lithium fluoride (LiF) by LDA -> polycrystalline shear modulus in the Voigt-Reuss-Hill approximation 62.33 GPa, E_VRH 151.0 GPa, elastic modulus C11 159.8 GPa, elastic modulus C12 50.76 GPa, elastic modulus C44 68.18 GPa [experiment: shear modulus 48.9 GPa (298 K, Hill average of single-crystal elastic constants, ultrasonic), Young's modulus 118.64 GPa (NaCl structure, polycrystal, 298 K, Voigt-Reuss-Hill average of single-crystal constants, from single-crystal elastic constants), C11 113.97 GPa (NaCl type, single crystal, 298 K), C12 42 GPa (300 K), C44 63.9 GPa (298 K, ultrasonic pulse superposition)]